First-principles data

- trigonal MoN2Nb [P-3m1]: MACE-MPA-0 (machine-learned potential) (remark: without LO-TO splitting) highest zone-center phonon frequency 603 cm-1
- trigonal AlGaN2 [P3m1], under biaxial strain of -3% in the (0001) plane: GW (G0W0 from PBEsol) computed smallest direct gap 3.796 eV
- ScAlO3 perovskite [Pnma], +1.2% biaxial strain in the (001) plane: PBE computed smallest direct gap 4.704 eV
- rhombohedral Mg2O6SiSn [R3]: rigid-ion Morse (force field) elastic constant C44 51.62 GPa, Poisson's ratio (Hill average) 0.302, longitudinal speed of sound in a polycrystal 7.478 km/s, transverse speed of sound in a polycrystal 3.981 km/s, elastic Debye temperature 608.3 K
- tetragonal Pb2ZrTiO6 (PZT 50/50) [P4mm]: PBE (remark: doubtful) mean electron effective mass 0.92 m_e
- orthorhombic N3NaSi2 [Cmc2_1], +2.25% shear, axes [100] and [001]: PBEsol mean distance to the nearest neighbour 1.829 Å, shortest distance from Na to its first shell of neighbours 2.401 Å, longest distance from Na to its first shell of neighbours 2.594 Å
- r-boron nitride: PBEsol0 computed band gap 6.0 eV; vs experimental value: optical gap 5.95 eV (3-layer polytype, 8 K, micro-photoluminescence)
- ZrTiSi4 [Amm2], +1% biaxial strain in the (001) plane: PBE longest distance from Ti to its first shell of neighbours 2.803 Å, strain normal to the (001) plane -0.776 %